{"formula": "K3AuC4N4", "sg": "R3c", "xc": "vdW-DF-cx", "calculated smallest direct gap [eV]": 4.431}
{"formula": "Ca2PF", "sg": "Pmmn", "case": "+1% (001) biaxial strain", "xc": "GW (G0W0 from HSE06)", "calculated smallest direct gap [eV]": 2.705}
{"formula": "SrZnO2", "sg": "R-3m", "case": "+2% biaxial strain in (10-10), no Poisson relaxation", "xc": "GGA-PBEsol", "calculated smallest direct gap [eV]": 2.889, "experimental value": "SrZnO2 (Pnma): band gap 3.95 eV (nanostructure, optical absorption edge)"}
{"formula": "ordered Ga0.25Al0.75N", "sg": "R3m", "case": "-1% (0001) biaxial strain", "xc": "evGW@r2SCAN", "calculated smallest direct gap [eV]": 5.275, "experimental value": "Ga0.25Al0.75N (alloy, wurtzite, P63mc): band gap 5.25 eV (film, 300 K, deep-UV photoluminescence)"}
{"formula": "CH4", "sg": "C2/c", "xc": "HISS", "calculated smallest direct gap [eV]": 10.20}
{"formula": "CsRbSe", "sg": "F-43m", "xc": "PBEsol+SOC", "calculated smallest direct gap [eV]": 2.066}
{"formula": "Ag2AuTlTiSe4", "sg": "P-42m", "case": "constrained to the Ag2AuTlTiS4 lattice", "xc": "TPSS", "calculated smallest direct gap [eV]": 1.722}
{"formula": "Sr2AgO2Cl", "sg": "R-3m", "xc": "LAK", "calculated smallest direct gap [eV]": 3.575}
{"formula": "ZnAl2O4 spinel", "sg": "Fd-3m", "case": "-1.5% biaxial strain in the (001) plane", "xc": "HSE", "calculated smallest direct gap [eV]": 6.095}
{"formula": "MgCdZnO3", "sg": "P-3m1", "case": "-1% uniaxial strain along [0001]", "xc": "r2SCAN-L", "calculated smallest direct gap [eV]": 1.372}
{"formula": "SnGeO4", "sg": "I-4m2", "xc": "r2SCAN0", "calculated smallest direct gap [eV]": 4.942}
{"formula": "GeSb4Se7", "sg": "P-3m1", "xc": "HISS", "calculated smallest direct gap [eV]": 0.492}
{"formula": "CdZnSc4O8", "sg": "F-43m", "case": "constrained to the CdZnIn4O8 lattice", "xc": "r²SCAN", "calculated smallest direct gap [eV]": 3.376}
{"formula": "HfTa2WO10", "sg": "P4mm", "xc": "r2SCAN0", "calculated smallest direct gap [eV]": 4.376}
{"formula": "CdZnSeTe", "sg": "R3m", "xc": "r²SCAN", "calculated smallest direct gap [eV]": 1.249}
{"formula": "In2Al2Sb3As", "sg": "R3m", "xc": "CAM-B3LYP+SOC", "calculated smallest direct gap [eV]": 2.302}
{"formula": "AlVO4", "sg": "Fd-3m", "xc": "evGW@r2SCAN", "calculated smallest direct gap [eV]": 6.374}
{"formula": "cubic Cs2AgBiCl6", "case": "-2.4% (001) biaxial strain", "xc": "LDA", "calculated smallest direct gap [eV]": 2.424}
{"formula": "CsKCa2Sb2", "sg": "P4mm", "xc": "SCAN", "calculated smallest direct gap [eV]": 1.834}
{"formula": "Li3SeH", "sg": "Pm-3m", "xc": "mBEEF", "calculated smallest direct gap [eV]": 5.072}
{"formula": "Ti2Fe3P2", "sg": "R3m", "case": "constrained to the Ti2Ru3P2 lattice", "xc": "r2SCAN0+SOC", "calculated smallest direct gap [eV]": 2.559}
{"formula": "Ba4PI4Br", "sg": "C2/m", "case": "+1.6% biaxial strain in (100), no Poisson relaxation", "xc": "revPBE0", "calculated smallest direct gap [eV]": 3.270}
{"formula": "TiP2O6F2", "sg": "P-3", "xc": "HISS", "calculated smallest direct gap [eV]": 5.519}
{"formula": "Ge2Sn4Se5Te", "sg": "P3m1", "case": "-1.5% biaxial strain in (11-20), no Poisson relaxation", "xc": "HSE12", "calculated smallest direct gap [eV]": 0.472}